Calculated properties

BaLa3O3 [C2] by r2SCAN meta-GGA → formation energy -2.57 eV per atom
Al5O3N3 [Pmm2] by r2SCAN meta-GGA → formation energy -2.28 eV per atom
BeGa2S4 [I-4], (100) surface plane by r2SCAN meta-GGA → ionization energy 6.47 eV
Ta4N [P21/c] by r2SCAN meta-GGA → formation energy -0.62 eV per atom
Cs12P4O3Se5S8 [P1] by HSE06 hybrid DFT → computed least direct gap 3.34 eV, computed band gap with spin-orbit coupling 3.25 eV
SrMnAsF [P4/nmm] by r2SCAN+U → volume 19.9 Å³ per atom
Mn2SiO6 [Pnnm] by r2SCAN+U → lead of parallel spins over the best other order -18 meV per magnetic atom
GaRuNbO6 [P2/c] by r2SCAN meta-GGA → density 6.29 g/cm³, energy above competing phases 28 meV/atom, cohesive energy 5.70 eV/atom, states at Fermi level 0.09 per eV per atom
BaSr3Si2 [Pmn21] by r2SCAN+rVV10 → formation energy -0.48 eV per atom
Ti2Co3CuAl2 [Pn-3m] by r2SCAN meta-GGA (remark: the magnetic order is undecided) → largest atomic moment 1.21 μB, magnetisation 0.00 T, size of the spin polarisation at Fermi level 0.00 %, lead of parallel spins over the best other order -4 meV per magnetic atom
CrIr2O7 [Cmmm] by r2SCAN+rVV10 (remark: the magnetic order is undecided) → largest atomic moment 2.07 μB, magnetisation 0.10 T, size of the spin polarisation at Fermi level 15 %, lead of parallel spins over the best other order -3 meV per magnetic atom
spinel MnCr2S4 by r2SCAN meta-GGA → volume 18.4 Å³ per atom; vs experiment: volume = 18.45 Å³/atom (diffraction)